DFT results

Q: What does derived from diffusion Monte Carlo on cohesion (with LDA's fixed nodes) and from the RPA on formation and cohesion (on r²SCAN's orbitals) give for Ca2P2S6 in P2_1/c, No. 14?
A: The cohesive energy missed by the RPA is 0.14 eV/atom.

Q: What does r2SCAN meta-GGA give for the (116) face of ZnIn2SnP4 in I-4, No. 82 (remark: may be polar)?
A: The surface energy σ is 0.9 J/m2.

In experiments on Co2SiO4 (Pnma), the shear modulus is 62 GPa (ultrasonic resonance).
Q: What does r²SCAN+U give for Co2SiO4 in Pnma?
A: The modulus of elasticity in shear is 62 GPa and the modulus of elasticity in tension is 163 GPa.

Experimentally, MoFe2B4 (Immm) has a Young's modulus of 404 GPa (nanoindentation).
Task: estimate the r2SCAN meta-GGA result for MoFe2B4 in Immm, No. 71.
Answer: modulus of elasticity in shear 193 GPa and modulus of elasticity in tension 465 GPa

Q: What does r²SCAN+U give for the (101) surface of NiGeO2 in P21?
A: The surface energy σ is 0.6 J/m2.

Task: estimate the r2SCAN meta-GGA result for Sr3Ni2Cu4P6 in I4/mmm.
Answer: calculated E_gap 0.0 eV

Q: What does AFQMC on cohesion (with the RPA's size correction) give for LiZn2InSe4 in I-42m, No. 121?
A: The AFQMC cohesive energy is 3.13 eV/atom and the correlation fraction of the cohesive energy (E_coh^corr/E_coh) is 37 %.

Q: What does r2SCAN meta-GGA give for ThOs4B4 in P42/n?
A: The mean atomic volume is 13 Å^3/atom.

Q: What does r2SCAN meta-GGA give for MnFe6Co5 in Cmmm, No. 65?
A: The net spin moment is 2.4 μB per atom.

Q: What does AFQMC on cohesion (against r²SCAN) give for TiSn(BO3)2 in R-3, No. 148?
A: The AFQMC correction to E_coh is -0.08 eV/atom.

Task: estimate the r2SCAN meta-GGA result for Y3HfN4 in Cmmm, No. 65.
Answer: modulus of elasticity in shear 147 GPa and modulus of elasticity in tension 353 GPa

Q: What does r²SCAN+rVV10 give for the (013) surface of SbAsS3 in Pnma?
A: The surface energy σ is 0.3 J/m2.

Task: estimate the r2SCAN meta-GGA result for the (100) surface of Ti2VO5 in C2/c.
Answer: surface energy σ 1.3 J/m2

Task: estimate the HSE06 hybrid DFT result for thallium gallium selenide (TlGaSe2) in I4/mcm, No. 140.
Answer: calculated minimum vertical gap between the valence and conduction bands 0.93 eV

Task: estimate the r2SCAN meta-GGA result for Hf3CoN in Cmcm (remark: the magnetic order is undecided).
Answer: net spin moment 0.1 μB per atom

Q: What does r2SCAN meta-GGA give for TaNi9Sb2 in P4/mmm?
A: The mean atomic volume is 12 Å^3/atom.

Task: estimate the r²SCAN+rVV10 result for the (20-1) surface of Ca2CdAs2 in Cm.
Answer: surface energy σ 0.9 J/m2

Q: What does r²SCAN+U give for MgBeTe2 in I-42d, No. 122?
A: The mass per unit volume is 4.32 g cm⁻³ and the energy above the convex hull of competing phases is 39 meV atom⁻¹.

Q: What does HSE06 hybrid DFT give for Sr4Zr3O10 in I4/mmm, No. 139?
A: The calculated minimum vertical gap between the valence and conduction bands is 5.09 eV.

Q: What does r²SCAN+rVV10 give for Li5AsSe4Cl2 in Amm2, No. 38?
A: The compression modulus is 29 GPa.

Q: What does r2SCAN meta-GGA give for MnOs in Pmma?
A: The enthalpy of formation is -0.1 eV/atom.

Q: What does AFQMC on cohesion (against r²SCAN) give for BaAlSi5O2N7 in P1, No. 1?
A: The AFQMC correction to E_coh is 0.03 eV/atom.

Q: What does r²SCAN+rVV10 give for rock-salt magnesium monosulfide?
A: The modulus of elasticity in shear is 59 GPa and the modulus of elasticity in tension is 143 GPa.

Q: What does r²SCAN+U give for GeMoO2 in P2/c?
A: The modulus of elasticity in shear is 28 GPa and the modulus of elasticity in tension is 78 GPa.

Task: estimate the r2SCAN meta-GGA result for LiCaFeN2 in C2/m, No. 12.
Answer: net spin moment 0.0 μB per atom

Q: What does r2SCAN meta-GGA give for Ti5NbC3 in C2/m, No. 12?
A: The mean atomic volume is 13 Å^3/atom.

Q: What does r2SCAN meta-GGA give for the (112) face of MnNi6Al in P4/mmm, No. 123?
A: The WF is 4.7 eV.

Task: estimate the r²SCAN+rVV10 result for AlGeTe3 in P-31m, No. 162.
Answer: mass per unit volume 5.37 g cm⁻³, energy above the convex hull of competing phases -2 meV atom⁻¹ and atomization energy per atom 3.36 eV/atom

Measurements on RhSn2 (I4/mcm) find a band gap of 0 eV (C16, a metal, no gap).
Task: estimate the r2SCAN meta-GGA result for RhSn2 in I4/mcm.
Answer: calculated E_gap 0.0 eV

Q: What does r²SCAN+U give for LiTiVO4 in Imma, No. 74?
A: The modulus of elasticity in shear is 72 GPa and the modulus of elasticity in tension is 183 GPa.

Experimentally, Pb (fcc, Fm-3m) has a mean surface energy of 0.56 J/m².
Task: estimate the r2SCAN meta-GGA result for the (110) surface of Pb in Fm-3m.
Answer: surface energy σ 0.3 J/m2

In experiments on Sn (gray, Fd-3m), the formation enthalpy is -0.5 kcal/mol (298 K).
Q: What does r2SCAN meta-GGA give for white tin (elemental tin)?
A: The enthalpy of formation is 0.1 eV/atom.